DFT results

At the r²SCAN level, Lu2ZnSi2 (lutetium zinc silicide) (Immm) shows a compression modulus of 95 GPa.

According to PBEsol, PInO3 (Pnma) has a min. optical phonon freq. at Γ (imag. as negative) of 65.42 cm⁻¹.

According to rev-vdW-DF2, CuAl2GeO6 (P-3m1) has a reflectivity R(λ = 589 nm) of 7.913 %, a real part of the complex refractive index at 589 nm of 1.723, an extinction coefficient k at 589 nm of 0.264, a real part of the complex refractive index at 193 nm of 2.011 and an extinction coefficient k at 193 nm of 0.301.

According to r²SCAN, ZnAuSb (zinc gold antimonide) (P63mc) has a DOS near EF (about ±0.2 eV) of 0.355 states/eV per atom.

According to vdW-DF-cx, intermetallic Sr2AuAl (R3m) (on the lattice of Sr2RhAl) has a DOS near EF (about ±0.2 eV) of 0.955 states/eV per atom and a Fermi-surface average of vF of 3.554 10⁵ m/s.

According to HSE06, Ag7Cu3 (C2/m) has a DOS near EF (about ±0.2 eV) of 0.228 states/eV per atom.

According to LDA, strontium peroxide (SrO2) (I4/mmm) (at 6 GPa) has a me* of 0.54 m_0.

At the WC level, intermetallic Ni2In (Fd-3m) shows a DOS near EF (about ±0.2 eV) of 1.292 states/eV per atom and a total-energy difference E − E_P63/mmc of 2.96 meV per atom.

At the WC level, A15 niobium-germanium (-1.5% biaxial strain in the (111) plane, other dimensions held) (remark: doubtful: the cells may differ in a second way, such as a distortion that only some of them made, so their differences needn't come from the stated change) shows a DOS near EF (about ±0.2 eV) of 1.296 states/eV per atom.

According to HSE12s+SOC, SrPt2AlGe (P4/nmm) (on the lattice of SrPt2SnGe) has a DOS near EF (about ±0.2 eV) of 0.472 states/eV per atom.

At the PBEsol level, Ta3Nb (Cmcm) shows a formation energy from the elements of 0.0 eV per atom.

At the PET-OMat-S (machine-learned potential) level, TiV3Pb2Ge2 (titanium vanadium lead germanide) (P3m1) shows a VRH shear modulus G of 31.95 GPa, an isotropic Young's modulus in the Voigt–Reuss–Hill (VRH) scheme of 85.28 GPa, a second-order elastic constant C11 of 101.5 GPa, a second-order elastic constant C12 of 70.00 GPa, a second-order elastic constant C13 of 78.98 GPa and a second-order elastic constant C33 of 125.0 GPa.

According to mBJ, MgWN2 (P63/mmc) (+1% biaxial strain in the (0001) plane) has a me* of 0.47 m_0.

According to PBEsol, Mg4Sn2S3Se3 (Cm) has a formation energy from the elements of -1.0 eV per atom.

According to r²SCAN, intermetallic Hg4AgAl3 (P4/mmm) has a formation energy from the elements of 0.2 eV per atom.

According to PBEsol, V5Te4 (vanadium telluride) (I4/m) (+2.25% shear strain between [001] and [110]) has a net magnetization of 0.0 μB/atom.

According to PET-OMAD-S (machine-learned potential), Ag3NaC4N4S4 (P1) (remark: without LO-TO splitting) has a top zone-centre optical mode of 2147 cm⁻¹.

According to r²SCAN, ZrNbCoSi2 (I-4m2) has a compression modulus of 160 GPa.

According to LDA, In5PSb4 (Cmmm) has a theoretical VBM–CBM gap of 0.0 eV.

At the PET-OMat-S (machine-learned potential) level, intermetallic CrFe4Ni3 (C2) shows a VRH shear modulus G of 65.19 GPa, an isotropic Young's modulus in the Voigt–Reuss–Hill (VRH) scheme of 166.8 GPa, a ν (Hill average) of 0.280, a polycrystalline P-wave velocity of 5.063 km s⁻¹, an isotropic aggregate VS of 2.801 km s⁻¹ and a Debye temperature from elastic constants of 414.3 K.

Experimentally, C6H8N2O2 (P21/c) has a volume of 9.13 Å³/atom (100 K, diffraction). At the r2SCAN+D3(BJ) level, C6H8N2O2 (P21/c) shows a V/N of 8 Å³/atom.

At the WC level, MnTcF6 (manganese technetium fluoride) (Fm-3m) (spins ferromagnetic) (remark: doubtful: it includes the strain energy of another functional's geometry) shows a formation energy from the elements of -2.3 eV per atom.

At the r²SCAN level, KTlZn2P2 (P-3m1) shows a me* of 0.36 m_0.

According to PBEsol, Al2In3B3P8 (P222) (+1% biaxial strain in the (010) plane) has a V/N of 18 Å³/atom.